Simulation summary

1. Pt2NiTa (Pmmn): r²SCAN energy of formation -0.70 eV per atom
2. NdSr2N2Cl (P-3m1): HSE (remark: 4f levels left out) calculated least direct gap 1.99 eV, calculated band gap with spin-orbit coupling 1.96 eV
3. rutile SnO2 (P42/mnm), start: HSE06: G0W0 from HSE06 least direct gap by G0W0 from HSE06 3.93 eV, excess of the least direct gap over the band gap by G0W0 from HSE06 0.00 eV [measured: band gap 3.6 eV (n-type)]
4. SnNaP (P3m1): r²SCAN+rVV10 energy of formation -0.39 eV per atom
5. Pa3KO8 (R-3m): r²SCAN+rVV10 calculated band gap 3.33 eV
6. ReN (Pm-3m): r²SCAN calculated band gap 0.00 eV
7. Pt5HfSi (P4/mmm): r²SCAN bulk modulus 233 GPa
8. SrTlO2 (R-3m): r²SCAN bulk modulus 92 GPa
9. Na5C2N4 (C2/m): r²SCAN+rVV10 energy of formation -0.52 eV per atom
10. Li2CaOS (P63/mmc): HSE calculated least direct gap 4.93 eV
11. Mg2CdTe3 (Cmc21): HSE calculated band gap 2.77 eV
12. GeSi2O6 (C2/c): r²SCAN electronic permittivity by r2SCAN 2.47
13. Ga2Be11Pd13 (P4/mmm): r²SCAN energy above competing phases 20 meV/atom, states at Fermi level 0.35 per eV per atom
14. GaMgOSCl (P-3m1): HSE calculated band gap 4.08 eV
15. Sn2Ca5As6 (Pbam): HSE calculated band gap 0.55 eV
16. SiC (P-3m1): r²SCAN volume 10.5 Å³ per atom [measured: SiC (24-layer polytype, R3m): volume 10.37 Å³/atom (diffraction)]
17. ilmenite-type LiAsO3 (R-3): r²SCAN+rVV10 energy of formation -1.77 eV per atom
18. LuZnGaO4 (P21/c), (100) surface: r²SCAN ionization potential 6.83 eV
19. Nb4O3N (Pm-3n): r²SCAN mean surface energy of the equilibrium shape 1.96 J/m², share of the equilibrium shape on its main form of face 48 %, flatness of the equilibrium shape 1, elongation of the equilibrium shape 1, sphericity of the equilibrium shape 0.93, formation energy of a 5 nm particle -1.773 eV per atom
20. GaPt2Er (P63/mmc), (10-13) surface: RPBE adsorption energy of O by RPBE -1.15 eV, adsorption energy of CO by RPBE -1.13 eV, adsorption energy of O less that of CO by RPBE -0.02 eV
21. YbPtInGa (Cmc21): r²SCAN density 11.29 g/cm³, energy above competing phases 25 meV/atom, cohesive energy 4.09 eV/atom, states at Fermi level 0.84 per eV per atom
22. Zn7Ni11AlCmO32 (Cm): r²SCAN+U energy of formation -1.25 eV per atom
23. ScCoSi (P4/nmm): r²SCAN shear modulus 81 GPa, Young's modulus 198 GPa
24. IrTi7Sr16O31F (P4mm): r²SCANh calculated band gap with spin-orbit coupling 1.37 eV, density 5.34 g/cm³, energy above competing phases 15 meV/atom